{"compound": "tetragonal ordered LaP0.5As0.5", "space_group": "P4/mmm, no. 123", "system": "(110) face, 9.1 Å thick film", "method": "WC", "remark": "doubtful: it includes the strain energy of another functional's geometry", "specific surface energy [J/m^2]": 0.72}
{"compound": "hexagonal AgLiC2", "space_group": "P-6m2, no. 187", "system": "(11-20) face, 7.5 Å thick film", "method": "DFT-PBEsol", "ionisation energy [eV]": 6.70}
{"compound": "tetragonal Al4GaRhSc", "space_group": "P4/mmm, no. 123", "system": "In at the Al position, substituted fraction x = 1/16", "method": "optB88-vdW", "density of states within about 0.4 eV of the Fermi energy [states/eV per atom]": 0.298}
{"compound": "SrCaAg", "space_group": "I4mm", "system": "(110) surface, 10.7 Å film", "method": "hybrid DFT (HSE06)", "remark": "doubtful: it includes the strain energy of another functional's geometry", "specific surface energy [J/m^2]": 0.45}
{"compound": "orthorhombic Ag3AuMg", "space_group": "Cmcm, no. 63", "system": "(110) face, 7.9 Å thick film", "method": "hybrid DFT (HSE06)", "remark": "doubtful: the k-mesh, or the interpolation on it, may be too coarse", "work function Φ [eV]": 3.93}
{"compound": "orthorhombic GaSF", "space_group": "Pnnm, no. 58", "system": "isolated sheet, 3 ML", "method": "PBEsol+D3", "electron affinity (EA) [eV]": 5.10}
{"compound": "Cr3Si-type NiV3", "method": "DFT (r2SCAN)", "density of states within about 0.4 eV of the Fermi energy [states/eV per atom]": 1.281}
{"compound": "orthorhombic ZnTeMoO6", "space_group": "P21212, no. 18", "method": "PET-MAD-S 1.6+D3(BJ) (machine-learned potential)", "volume per atom [Å³ per atom]": 12.9, "lab value": "volume = 13.16 Å³/atom (293 K, diffraction)"}
{"compound": "monoclinic AuCoHf2", "space_group": "P21/m, no. 11", "system": "(100) face, 10.0 Å thick film", "method": "DFT-PBEsol", "density of states within about 0.2 eV of the Fermi energy [states/eV per atom]": 0.906}
{"compound": "triclinic AgC2N2H4S", "space_group": "P-1, no. 2", "system": "P at the N position (2-fold site), substituted fraction x = 1/12", "method": "rev-vdW-DF2", "remark": "doubtful: it includes the strain energy of another functional's geometry", "ΔE_sub [eV]": 1.58}
{"compound": "tetragonal Cr2W3", "space_group": "P4/mmm, no. 123", "system": "(101) face, 11.9 Å thick film", "method": "DFT (r2SCAN)", "mean nearest-neighbor separation [Å]": 2.594, "film thickness (nucleus to nucleus) [Å]": 11.21, "minimum interatomic distance [Å]": 2.501}
{"compound": "hexagonal Al3PdIr2Zr3", "space_group": "P-62m, no. 189", "method": "MACE-MPA-0 (machine-learned potential)", "remark": "without LO-TO splitting", "highest optical phonon frequency at Γ [cm-1]": 302}
{"compound": "MAX-phase GaNb2C", "system": "Bi at the Nb position, substituted fraction x = 1/16", "method": "HISS", "density of states within about 0.4 eV of the Fermi energy [states/eV per atom]": 0.311}
{"compound": "CuAu-ordered CuInS2", "space_group": "P-4m2", "system": "P substituting for In, 1 in 8", "method": "r2SCAN+rVV10", "ΔE_sub [eV]": 3.16}
{"compound": "Ti2PS2", "space_group": "R-3m", "system": "V substituting for Ti, 1 in 14", "method": "r2SCAN+D3(BJ)", "density of states within about 0.4 eV of the Fermi energy [states/eV per atom]": 0.428, "spin polarisation near the Fermi level [%]": 5.21, "net μ_spin per cell [Bohr magnetons]": 2.162, "max. atomic spin moment ms [Bohr magnetons]": 1.747}
{"compound": "Co3B", "space_group": "Pnma", "method": "PET-OMat-S (machine-learned potential)", "E_form [eV atom⁻¹]": -0.18}